First-principles data

DFT (PBEsol) gives Mo2Zr2CN in I-4m2 (remark: without LO-TO splitting) a top optical phonon of 675 cm⁻¹.
DFT (PBEsol) predicts that Al2GaN3 in I4/mmm (under uniaxial strain of +1% in the [100] direction) (remark: without LO-TO splitting) has a top optical phonon of 712 cm⁻¹.
DFT (PBEsol) gives B3As2Sb in I-4m2 (remark: without LO-TO splitting) a top optical phonon of 687 cm⁻¹.
Experiment gives Li2S (Fm-3m) at ambient pressure a highest zone-centre phonon of 373 cm⁻¹ (powder, Raman spectroscopy). DFT (PBEsol) gives antifluorite Li2S in Fm-3m (at 3 GPa) (remark: without LO-TO splitting) a top optical phonon of 417 cm⁻¹.
When MgCO3 (R-3c) is measured, the highest zone-centre phonon is 1446 cm⁻¹ (single crystal, Raman). DFT (PBEsol) gives magnesite (magnesium carbonate) (remark: without LO-TO splitting) a top optical phonon of 1448 cm⁻¹.
DFT (PBEsol) predicts that AlGaInN3 in P3m1 (remark: without LO-TO splitting) has a top optical phonon of 743 cm⁻¹.
EAM (force field) predicts that CoAgAl2 in Fm-3m (remark: without LO-TO splitting) has a top optical phonon of 218 cm⁻¹.
PET-OMat-S (machine-learned potential) predicts that SrCAs2 in R-3m (remark: without LO-TO splitting) has a top optical phonon of 1074 cm⁻¹.
DFT (PBEsol) gives Nb2TaHfN4 in P4mm (remark: without LO-TO splitting) a top optical phonon of 587 cm⁻¹.
As measured, CdF2 (Fm-3m) has a highest zone-centre phonon of 315 cm⁻¹ (300 K, Raman scattering). PET-OMAD-S (machine-learned potential) predicts that fluorite cadmium difluoride (remark: without LO-TO splitting) has a top optical phonon of 301 cm⁻¹.
In experiments on unstrained ZnS (F-43m), the highest zone-centre phonon is 277 cm⁻¹ (Raman scattering at room temperature). Stillinger-Weber (force field) predicts that wurtzite zinc monosulfide in P63mc (under uniaxial strain of +0.5% in the [0001] direction) (remark: without LO-TO splitting) has a top optical phonon of 473 cm⁻¹.
EAM (force field) predicts that AlNi2Ti in Fm-3m (remark: without LO-TO splitting) has a top optical phonon of 261 cm⁻¹.
Experiment gives ScN (Fm-3m) a highest zone-centre phonon of 340.7 cm⁻¹ (film, spectroscopic ellipsometry). DFT (PBEsol) predicts that rock-salt scandium(III) nitride (remark: without LO-TO splitting) has a top optical phonon of 304 cm⁻¹.
As measured, AlAs (F-43m) has a highest zone-centre phonon of 363 cm⁻¹ (zinc blende, Raman). DFT (PBE) predicts that B3 aluminium arsenide (remark: without LO-TO splitting) has a top optical phonon of 347 cm⁻¹.
DFT (PBE) predicts that alpha-titanium in P63/mmc (at a pressure of 10 GPa) (remark: without LO-TO splitting) has a top optical phonon of 232 cm⁻¹.
DFT (r2SCAN) predicts that θ-tantalum(III) nitride in P-6m2 (remark: without LO-TO splitting) has a top optical phonon of 548 cm⁻¹.
SevenNet-0 (machine-learned potential) predicts that cubic ReO3 in Pm-3m (at 10 GPa) (remark: without LO-TO splitting) has a top optical phonon of 671 cm⁻¹.
PET-MAD-S 1.6 (machine-learned potential) predicts that IrPtRuNb in P4mm (remark: without LO-TO splitting) has a top optical phonon of 223 cm⁻¹.
As measured, C (diamond, Fd-3m) at ambient pressure has a highest zone-centre phonon of 1332 cm⁻¹ (single crystal, Raman). PET-OMAD-S (machine-learned potential) gives carbon in Fd-3m (at a pressure of 6 GPa) (remark: without LO-TO splitting) a top optical phonon of 1291 cm⁻¹.
rev-vdW-DF2 predicts that SnKSb in P63mc (remark: without LO-TO splitting) has a top optical phonon of 169 cm⁻¹.
MACE-MPA-0 (machine-learned potential) gives AgCo2Mo in P4/mmm (remark: without LO-TO splitting) a top optical phonon of 227 cm⁻¹.
PET-OMAD-S (machine-learned potential) gives Cu2Au in Fd-3m (remark: without LO-TO splitting) a top optical phonon of 350 cm⁻¹.
DFT (PBEsol) gives WVHfC2 in R3m (remark: without LO-TO splitting) a top optical phonon of 680 cm⁻¹.
Measurements on SiC (3-layer polytype, F-43m) find a highest zone-centre phonon of 795 cm⁻¹ (Raman). DFT (PBEsol) predicts that 6H-carborundum in P63mc (starting from P63mc structure 2) (remark: without LO-TO splitting) has a top optical phonon of 936 cm⁻¹.